First-principles data

Crystal & Space group & Case & Functional & Remark & Result & lab value \\
\hline
S1 Se1 Zr4 & No. 187 & - & PBEsol+SOC & doubtful: the average over energy may be far from the value at the Fermi level itself, and can even change the other way & density of states within about 0.2 eV of the Fermi energy 0.539 states/eV per atom & - \\
C1 Ge1 & No. 136 & - & r²SCAN & - & density ρ 5.622 g/cm^3; nearest-neighbor distance averaged over all atoms 1.951 Å; a-axis length 5.572 Å; lattice constant c 3.221 Å; minimum Ge–neighbor distance d_min 1.951 Å & - \\
AgCNS & R3m & +0.5% uniaxial strain along [1-100] & r²SCAN & - & V/N 22.7 A^3/atom & unstrained AgCNS (C2/c): volume = 18.00 Å³/atom (293 K, diffraction) \\
Au2 Ni1 Sn2 & No. 187 & - & r²SCAN & - & calculated band-gap energy 0.00 eV & - \\
Al5 Ru3 & No. 38 & - & r²SCAN & - & density ρ 6.430 g/cm^3; nearest-neighbor distance averaged over all atoms 2.561 Å; a-axis length 2.974 Å; length of lattice vector b 7.088 Å; lattice constant c 10.73 Å; avg. NN distance at the Ru site (12 neighbors) 2.720 Å & - \\
Pd2 W1 & No. 71 & +3% biaxial strain in the (001) plane & r²SCAN & - & density of states within about 0.2 eV of the Fermi energy 0.562 states/eV per atom; average Fermi velocity 5.324 10⁵ m/s; energy relative to the unstrained structure 39.04 meV/atom; mean in-plane stress σ∥ (positive = tensile) 13.30 GPa & - \\
Ta3Ir6CuAu2 & Immm & - & MACE-MPA-0 (machine-learned potential) & - & V/N 15.4 A^3/atom & - \\
AlLaSn & P4/nmm & - & rSCAN & - & density of states within about 0.2 eV of the Fermi energy 0.626 states/eV per atom & - \\
La2O2Se & I4/mmm & -1% biaxial strain in the (001) plane & r²SCAN & - & strain component in the direction normal to (001) 0.565 % & - \\
LaYCu2O4 & P-3m1 & 1 + 1 superlattice & DD-RSH-CAM & - & calculated band-gap energy 4.84 eV & - \\
As2 Ba1 Ge1 O8 & No. 12 & -0.5% biaxial strain in the (001) plane & r²SCAN & - & energy relative to the unstrained structure 0.432 meV/atom; mean in-plane stress σ∥ (positive = tensile) -1.002 GPa & - \\
Nb3Au2 & I4/mmm & -1.5% uniaxial strain along [100] & r²SCAN & - & density of states within about 0.2 eV of the Fermi energy 0.654 states/eV per atom; energy relative to the unstrained structure 1.915 meV/atom; uniaxial normal stress (compression negative) -2.105 GPa & - \\
Cs3 Cu1 F6 & No. 2 & at 4 GPa & GGA-PBEsol & - & calculated band-gap energy 0.90 eV & - \\
K1 Li1 Na1 Sb1 & No. 160 & - & PET-OMat-S (machine-learned potential) & - & V/N 33.5 A^3/atom & - \\
Ge1 Ir4 Si1 & No. 123 & - & MACE-MPA-0 (machine-learned potential) & - & stiffness matrix element C44 53.08 GPa; Poisson's ratio (Voigt–Reuss–Hill average) 0.348; polycrystalline longitudinal sound velocity 4.695 km s⁻¹; speed of sound (shear waves, polycrystal) 2.266 km s⁻¹; θD from elastic constants 303.4 K & - \\
Ga2 Hf5 N2 Zr1 & No. 38 & on the lattice of ZrV5Ga2N2 & GGA-PBEsol & - & density of states within about 0.2 eV of the Fermi energy 0.521 states/eV per atom & - \\
Cu3Au-type MnPt3 & - & -1.6% biaxial strain in the (110) plane & PBEsol+SOC & - & net magnetic moment μ 1.03 Bohr magnetons per atom & unstrained MnPt3 (Cu3Au type, Pm-3m): saturation moment per atom = 1.03 μB (77 K) \\
Ba1 O4 Sr1 Zn2 & No. 31 & - & DD-RSH-CAM+SOC & - & calculated band-gap energy 5.30 eV & - \\
As2 In2 K1 O1 Rb1 & No. 8 & - & HSE & - & V/N 27.2 A^3/atom & - \\
Au2 Si1 & No. 63 & - & LDA & - & density of states within about 0.2 eV of the Fermi energy 0.206 states/eV per atom & - \\
K3Ag3P2 & R-3m & - & HSE & - & calculated band-gap energy 1.84 eV & - \\
Cu3 Se3 Te1 V1 & No. 160 & - & MS-B86bl & - & V/N 22.9 A^3/atom & - \\
Mo1 Zn4 Zr1 & No. 216 & - & r²SCAN & - & V/N 14.9 A^3/atom & - \\
AgCuHgSiSe4 & I-4 & - & HSE & doubtful: it includes the strain energy of another functional's geometry & ΔEf -0.39 eV per atom & - \\
Be1 Se4 Zn3 & No. 6 & - & DSH & - & calculated band-gap energy 3.50 eV & - \\
In3 Ru2 Ti3 & No. 189 & - & GGA-PBEsol & - & density of states within about 0.2 eV of the Fermi energy 0.756 states/eV per atom; G_Hill 62.72 GPa; isotropic Young's modulus in the Voigt–Reuss–Hill (VRH) scheme 164.0 GPa; stiffness matrix element C11 238.0 GPa; stiffness matrix element C12 109.7 GPa; stiffness matrix element C13 86.15 GPa & - \\
L12 Pt3Sn & Pm-3m & - & vdW-DF-C09 & - & min. optical phonon freq. at Γ (imag. as negative) 94.75 1/cm & - \\
AlVO4 & Cmcm & - & AM05 & - & calculated band-gap energy 3.14 eV & - \\
Al1 N3 Y2 & No. 164 & on the lattice of Sc2AlN3 & GGA-PBEsol & - & bulk modulus B 372 GPa & - \\
Hg1 Mg3 O4 & No. 215 & - & WC & - & V/N 13.4 A^3/atom & - \\
In2AlNP2 & P3m1 & - & r²SCAN & without LO-TO splitting & highest phonon wavenumber at q = 0 (without LO–TO splitting) 691 1/cm & - \\
Ga1 Si1 V4 & No. 123 & - & SevenNet-l3i5 (machine-learned potential) & - & ΔEf -0.30 eV per atom & - \\